DFT results

crystal & space group & system & functional & remark & highest phonon wavenumber at q = 0 (without LO–TO splitting) [cm-1] & measured \\
\hline
Li$_2$AgSb & Fm$\bar{3}$m & - & PBE+D4 & without LO-TO splitting & 324 & - \\
hcp copper & - & at p = 9 GPa & PET-OMAD-S (machine-learned potential) & without LO-TO splitting & 289 & - \\
ordered PbS$_{0.5}$Se$_{0.5}$ & P4/mmm & uniaxial strain ε = -1% along [001] & MACE-MPA-0 (machine-learned potential) & without LO-TO splitting & 97 & - \\
delta-niobium nitride & - & same cell size and shape as HfN & rev-vdW-DF2 & without LO-TO splitting & 307 & - \\
lithium indium oxide (LiInO$_2$) & R$\bar{3}$m & uniaxial strain ε = -0.75% along [0001] & PBE+D3(BJ) & without LO-TO splitting & 480 & - \\
Al$_2$InSb$_3$ & I$\bar{4}$m2 & - & PET-MAD-S 1.6+D3(BJ) (machine-learned potential) & without LO-TO splitting & 327 & - \\
NbMo4 & Fmmm & - & WC & without LO-TO splitting & 258 & - \\
antifluorite magnesium stannide & Fm$\bar{3}$m & - & PET-OMAD-S (machine-learned potential) & without LO-TO splitting & 211 & highest zone-centre phonon 221 cm⁻¹ (antifluorite, ceramic, 300 K, Raman spectroscopy) \\
HfC & P63mc & - & GGA-PBE & without LO-TO splitting & 653 & - \\
wurtzite indium antimonide & - & shear strain of +0.75% between the [0001] and [11$\bar{2}$0] directions & GGA-PBEsol & without LO-TO splitting & 175 & unstrained InSb (F-43m): highest zone-centre phonon 179.5 cm⁻¹ (300 K, THz-TDS and far-FTIR reflectivity) \\
thallium tetrafluoroaluminate (TlAlF$_4$) & P4/mmm & uniaxial strain ε = +1.5% along [001] & GGA-PBEsol & without LO-TO splitting & 629 & - \\
C2 Ga1 V1 & Cm, #8 & - & PET-OMAD-S (machine-learned potential) & without LO-TO splitting & 844 & - \\
TlI & - & sheet, +1% biaxial strain in its plane & GGA-PBE & without LO-TO splitting & 85 & - \\
InSbO2Te2 & Cmmm & - & MACE-MPA-0 (machine-learned potential) & without LO-TO splitting & 581 & - \\
scheelite hafnium germanate & - & - & GGA-PBE & without LO-TO splitting & 749 & - \\
B2 AlSc & Pm$\bar{3}$m & - & GGA-PBEsol & without LO-TO splitting & 290 & - \\